Tersoff (force field) predicts that hexagonal-diamond germanium (-1% biaxial strain parallel to (0001)) (remark: without LO-TO splitting) has a highest zone-center phonon frequency of 339 cm-1. Experiment gives unstrained Ge (4-layer polytype, P63/mmc) a highest zone-centre phonon of 299 cm⁻¹ (powder, Raman). DFT-PBEsol gives rhombohedral MoRh in R-3m (+1% biaxial strain parallel to (0001)) a density of states within about 0.2 eV of the Fermi level of 0.899 states/eV per atom, a mean Fermi velocity of 6.002 10⁵ m/s, an energy relative to the unstrained cell of 5.073 meV/atom and a mean in-plane stress, positive in tension of 5.804 GPa. DFT-PBE gives tetragonal ordered Hf<sub>0.75</sub>Zr<sub>0.25</sub>O<sub>2</sub> in I-42m (+1.5% biaxial strain parallel to (100)) a lattice constant c of 10.66 Å, a density of 8.954 g/cm³, a mean distance to the nearest neighbour of 2.075 Å, a shortest distance from Zr to its first shell of neighbours of 2.077 Å, a longest distance from Zr to its first shell of neighbours of 2.077 Å and a strain normal to the (100) plane of -0.590 %. vdW-DF-cx gives body-centered cubic elemental silver a volume of 17.1 Å³/atom. In the lab, Ag (Fm-3m) shows a volume of 16.87 Å³/atom (diffraction). DFT (LDA) predicts that Zr2TiMoN4 in I-4m2 (+2% biaxial strain in the (001) plane) has a density of states within about 0.2 eV of the Fermi level of 0.583 states/eV per atom. PBEsol0 gives cubic perovskite potassium manganese trifluoride (remark: not the ground state) a largest spin moment on one atom of 4.651 μB. In experiments on it, the ordered moment is 5.1 μB (perovskite, for Mn, neutron diffraction). DFT-PBEsol predicts that bct Sn in I4/mmm has a density of 7.553 g/cm³, a mean distance to the nearest neighbour of 3.242 Å, a lattice constant a of 3.850 Å, a lattice constant c of 3.521 Å and a mean distance from the Sn site to its 6 nearest neighbours of 3.242 Å. As measured, it has a = 3.182, c = 5.831 Å (diffraction). As measured, Sn (phase not stated) has a density of 7.3 g/cm³ (293 K, higher of two allotrope values). PBE+U gives Eu2Os5GaSi8 in I4/mmm a volume of 15.6 Å³/atom.